DFT results

KRbHg$_{7}$ (space group No. 156); optB86b-vdW; energy of formation: -0.24 eV/atom
SrSi2 (space group P4132); revPBE (remark: doubtful: it includes the strain energy of another functional's geometry); energy of formation: -0.33 eV/atom; vs experiment: SrSi2 (I41/amd): formation enthalpy = -120.9 kJ/mol (298 K, Knudsen effusion mass spectrometry and weight loss)
ZrSnS$_{2}$Se$_{2}$ (space group No. 6); optB86b-vdW (remark: doubtful: it includes the strain energy of another functional's geometry); energy of formation: -0.93 eV/atom
defect chalcopyrite CdAl$_{2}$Te$_{4}$; DFT (LDA); energy of formation: -0.45 eV/atom
Na$_{3}$YIn$_{2}$S$_{6}$ (space group No. 12); DFT-PBEsol; energy of formation: -1.21 eV/atom
BiSbTe$_{3}$ (space group No. 10); SCAN (remark: doubtful: it includes the strain energy of another functional's geometry); energy of formation: -0.12 eV/atom
TaNb$_{5}$P$_{6}$ (space group No. 44); DFT-PBE; energy of formation: -1.04 eV/atom
Cs$_{2}$PbSnBrCl$_{5}$ (space group No. 107); PET-MAD-S 1.6 (machine-learned potential); energy of formation: -1.69 eV/atom
K$_{4}$Zn$_{3}$CdO$_{6}$ (space group No. 1); MACE-MPA-0 (machine-learned potential); energy of formation: -1.42 eV/atom
Sn4GeC3 (space group P-43m); DFT-PBEsol; energy of formation: 0.79 eV/atom
LaYAl$_{2}$O$_{6}$ (space group No. 155); DFT-PBEsol; energy of formation: -3.40 eV/atom
ordered Ga$_{0.2}$Al$_{0.8}$As (space group No. 82); MACE-MPA-0+D3(BJ) (machine-learned potential); energy of formation: -0.40 eV/atom